First-principles data

DFT (PBEsol) run on half-Heusler TiNiGe (F-43m) finished: heat of formation = -0.74 eV per atom
DFT (PBE) run on Cr6Fe16Si7 (Fm-3m) finished: V/N = 11.7 Å3/atom
DFT (PBE) run on GaP (remark: without LO-TO splitting) finished: ω_max(Γ) = 344 cm-1 [measured: highest zone-centre phonon = 364.2 cm⁻¹ (far-infrared ellipsometry)]
PET-MAD-S 1.6+D3(BJ) (machine-learned potential) run on rhombohedral ordered CdSe0.5Te0.5 (R3m) finished: V/N = 31.4 Å3/atom
SCAN run on CSi9 (R3m) finished: density of electronic states g(E) within roughly 0.2 eV on either side of the Fermi level = 0.028 states/eV per atom
DFT (PBEsol) run on rhombohedral AsNiO3 (R-3c) (remark: not the ground state) finished: V/N = 10.6 Å3/atom
DFT (PBEsol) run on Ag2SrTa2Te7 (I4/mmm) finished: density of electronic states g(E) within roughly 0.4 eV on either side of the Fermi level = 0.490 states/eV per atom
PET-OMat-S (machine-learned potential) run on trigonal GaIn2BBi4 (P3m1) finished: VRH shear modulus G = 13.64 GPa, Young's modulus (Voigt–Reuss–Hill average) = 36.27 GPa, elastic stiffness constant C11 = 48.88 GPa, elastic stiffness constant C12 = 26.89 GPa, elastic stiffness constant C13 = 25.10 GPa, elastic stiffness constant C33 = 71.89 GPa
DFT (PBEsol) run on δ-WN (P-6m2), ε_[1-100] = -0.5%, uniaxial finished: calculated bandgap = 0.00 eV
rev-vdW-DF2 run on ordered Sn0.5Ge0.5Se, isolated sheet, +4.5% in-plane biaxial strain finished: ionization energy = 5.36 eV
AM05 run on tetragonal ordered Al0.5In0.5N (P4/nmm) finished: calculated minimum direct band gap = 1.589 eV [measured: Al0.5In0.5N (alloy, wurtzite, P63mc): optical gap = 2.56 eV (film, sputtered on sapphire, degenerate n-type 10^20-10^21 cm-3, Burstein-Moss shifted)]
r2SCAN meta-GGA run on orthorhombic ZrTaNbN3 (Imm2), +1.2% equibiaxial strain in (001) finished: lattice parameter a = 3.184 Å, unit-cell edge length b = 4.495 Å, unit-cell parameter c = 9.479 Å, D_calc = 9.967 g/cm^3, mean nearest-neighbour distance = 2.211 Å, distance from nitrogen to the closest atom in its first coordination shell = 2.163 Å
rev-vdW-DF2 run on orthorhombic LiPdSi2 (Cmcm) (remark: doubtful: it includes the strain energy of another functional's geometry) finished: heat of formation = -0.28 eV per atom
PW91 run on trigonal LaScO3 (P3m1) finished: me* = 1.06 m0
r2SCAN meta-GGA run on monoclinic LuScSi2O7 (C2), +2.4% equibiaxial strain in (100) finished: V/N = 12.3 Å3/atom
r2SCAN meta-GGA run on NiGe2 (Cmce) finished: lattice parameter a = 10.83 Å, unit-cell edge length b = 5.736 Å, unit-cell parameter c = 5.724 Å, D_calc = 7.617 g/cm^3, mean nearest-neighbour distance = 2.483 Å [measured: a = 10.83, b = 5.763, c = 5.762 Å (on the paper's own axes)]
DFT (PBE) run on FeSi (P63/mmc), started as NiAs type (remark: doubtful) finished: heat of formation = -0.30 eV per atom [measured: FeSi (P213): formation enthalpy = -80.3 kJ/mol, or -0.416 eV/atom (298 K)]
HSE06@PBE run on cubic ordered Sn0.75Si0.25C (P-43m) finished: calculated bandgap = 2.40 eV
HSE06@PBE run on rhombohedral ordered In1.5Ga0.5O3 (R3), under +2.4% shear between [0001] and [11-20] finished: calculated minimum direct band gap = 2.683 eV
DFT (PBE) run on monoclinic Zn2Sc2AlGaO8 (Pm) (remark: doubtful) finished: hole effective mass (harmonic mean over directions) = 1.517 m0
r²SCAN+D3(BJ) run on monoclinic NbMoSe4 (Cm), ε_[100] = -1.5%, uniaxial finished: density of electronic states g(E) within roughly 0.2 eV on either side of the Fermi level = 0.543 states/eV per atom, strain energy Es = 0.958 meV atom⁻¹, uniaxial stress σ (positive in tension) = -0.859 GPa
DFT (PBEsol) run on monoclinic InAlO3 (C2/m), lattice fixed to that of GaAlO3 finished: mean nearest-neighbour distance = 1.779 Å, avg. NN distance at the In site (6 neighbors) = 2.080 Å
DFT (PBEsol) run on cubic MnAu (Pm-3m) (remark: not the ground state) finished: magnetic moment per atom = 2.02 μB per atom
DFT (PBE) run on hexagonal AgBSi (P63/mmc) finished: density of electronic states g(E) within roughly 0.2 eV on either side of the Fermi level = 0.144 states/eV per atom
DFT-LDA run on trigonal Pb3S2Se (P-3m1) finished: heat of formation = -0.59 eV per atom
SevenNet-0 (machine-learned potential) run on MnFeNi6 (P4/mmm) finished: wavenumber of the lowest-lying optical phonon at the Brillouin zone centre (negative if imaginary) = 129.1 cm-1
GW (G₀W₀@PBE) run on tetragonal ZrGeO4 (I-4m2), at a pressure of 6 GPa finished: calculated bandgap = 5.18 eV
DFT (PBEsol) run on rhombohedral HfSiC2 (R3m) finished: wavenumber of the lowest-lying optical phonon at the Brillouin zone centre (negative if imaginary) = 123.9 cm-1
PET-MAD-S 1.6 (machine-learned potential) run on orthorhombic AuAg3 (Cmmm) finished: V/N = 17.5 Å3/atom
DFT (PBEsol) run on monoclinic PtNiGe2 (P21/m), -0.75% equibiaxial strain in (001) finished: V/N = 14.6 Å3/atom
DFT (PBEsol) run on Ba2HfO4 (I4/mmm), -3% uniaxial strain along [001] finished: wavenumber of the lowest-lying optical phonon at the Brillouin zone centre (negative if imaginary) = 92.09 cm-1
LAK run on tetragonal ordered Ta0.5Nb0.5O2 (P-421m) (remark: doubtful: it includes the strain energy of another functional's geometry) finished: heat of formation = -2.79 eV per atom